{"compound": "La2CCl", "space_group": "R-3m, No. 166", "method": "DFT-PBEsol", "lattice constant a [Å]": 3.814, "lattice constant c [Å]": 21.58, "experiment": "a = 3.878, c = 21.691 Å (diffraction)"}
{"compound": "InS", "space_group": "R3m, No. 160", "system": "2D form, N = 4 layers", "method": "PBE+D3(BJ)", "mean distance to the nearest neighbour [Å]": 2.536, "height between the outermost atoms [Å]": 29.22, "mean spacing of the layers [Å]": 8.015}
{"compound": "Al2InScO6", "space_group": "R3, No. 146", "method": "DFT-PBEsol", "remark": "doubtful", "mean electron mass [electron masses]": 0.41}
{"compound": "AlGaN2", "space_group": "P3m1, No. 156", "system": "Pb_Ga center (site 1 of 2), x_Pb = 25%", "method": "DFT-PBEsol", "remark": "doubtful", "mean distance from the doped site to its 4 nearest neighbours [Å]": 2.285}
{"compound": "ZrHfO4", "space_group": "Pc, No. 7", "system": "neutral V_Zr center, simulation box of 24 atoms", "method": "DFT-PBE", "net spin moment of the cell [μB]": 4, "largest spin moment on one atom [μB]": 0.715}
{"compound": "MoWSe4", "space_group": "Pm, No. 6", "system": "2D form, N = 2 layers", "method": "DFT (LDA)", "remark": "doubtful", "ionization potential [eV]": 5.3}
{"compound": "1T-TiSe2", "system": "2D form, N = 2 layers", "method": "DFT (LDA)", "cleavage energy [J/m²]": 0.3}
{"compound": "ZrHfS4", "space_group": "C2/m, No. 12", "system": "2D form, 1 monolayer", "method": "PBE+D3(BJ)", "electron affinity [eV]": 5.3}
{"compound": "VNbC", "space_group": "P3m1, No. 156", "system": "neutral Vac_Nb center, 27-atom supercell, elemental reference states", "method": "DFT (r2SCAN)", "defect formation energy [eV]": 4.4}
{"compound": "Al4GaAs5", "space_group": "Imm2, No. 44", "system": "(100) face, film thickness 8.0 Å", "method": "rSCAN", "ionization potential [eV]": 5.6}
{"compound": "Ti2LiO4", "space_group": "I41/amd, No. 141", "system": "neutral V_Li center, 28-atom supercell, elemental reference states", "method": "DFT-PBEsol", "defect formation energy [eV]": 2.4}
{"compound": "Zr2Cu", "system": "(001)-oriented film, ~11 Å thick, outermost Zr replaced by Al", "method": "DFT (r2SCAN)", "work function [eV]": 4.1}
{"compound": "SnS2", "space_group": "Fd-3m, No. 227", "system": "(001) face, film thickness 10.5 Å", "method": "DFT (LDA)", "ionization potential [eV]": 6.1, "experiment": "SnS2 (2H polytype, hexagonal layered, P-3m1): ionisation energy = 6.44 eV (single crystal, (001) face, 300 K, XPS valence band and secondary electron cut-off)"}
{"compound": "MoSiC2", "space_group": "R3m, No. 160", "system": "(11-20) face, film thickness 6.2 Å", "method": "DFT-PBE", "calculated band gap [eV]": 0.0}
{"compound": "GaCuS2", "space_group": "Cm, No. 8", "system": "Mg_Cu center, doped with 11.1% magnesium and biaxially strained by -1% in the (10-10) plane", "method": "DFT-PBE", "lattice constant a [Å]": 6.752, "lattice constant b [Å]": 3.762, "lattice constant c [Å]": 6.166, "mean distance from the doped site to its 4 nearest neighbours [Å]": 2.433, "change in volume per atom [%]": 1.661}
{"compound": "beta-GaSe", "space_group": "P63/mmc, No. 194", "system": "Zn_Ga center, 1-in-16 replacement", "method": "MACE-MPA-0+D3(BJ) (machine-learned potential)", "substitution energy [eV]": 0.6}
{"compound": "Al6Co", "space_group": "R-3m, No. 166", "method": "DFT (LDA)", "density of states within about 0.4 eV of the Fermi level [states/eV per atom]": 0.503, "spin polarisation near the Fermi level [%]": -6.68, "largest spin moment on one atom [μB]": 0.358}
{"compound": "TiZrSe4", "space_group": "P2/m, No. 10", "system": "2D form, 1 monolayer", "method": "DFT (LDA)", "work function [eV]": 5.5}
{"compound": "Ta2Si3C5", "space_group": "P3m1, No. 156", "method": "DFT-PBE", "density of states within about 0.4 eV of the Fermi level [states/eV per atom]": 0.236}
{"compound": "GaAl2P2As", "space_group": "Imm2, No. 44", "system": "(010) face, film thickness 3.9 Å", "method": "DFT-PBE", "surface energy [J/m²]": 0.6}
{"compound": "ZnMgO2", "space_group": "Pmc21, No. 26", "system": "(010) face, film thickness 11.2 Å", "method": "DFT-PBEsol", "electron affinity [eV]": 3.5}
{"compound": "SnGe", "space_group": "R-3m, No. 166", "system": "(11-20) face, hydrogen-terminated film, 8.6 Å thick", "method": "DFT (LDA)", "electron affinity [eV]": 4.2}
{"compound": "BO2N", "space_group": "Pmm2, No. 25", "system": "2D form, N = 3 layers", "method": "DFT (LDA)", "remark": "doubtful", "work function [eV]": 7.8}
{"compound": "LaCa3Si8", "space_group": "P-4m2, No. 115", "system": "neutral V_Si center (site 1 of 4), 24-atom supercell, elemental reference states", "method": "DFT (r2SCAN)", "defect formation energy [eV]": 0.6}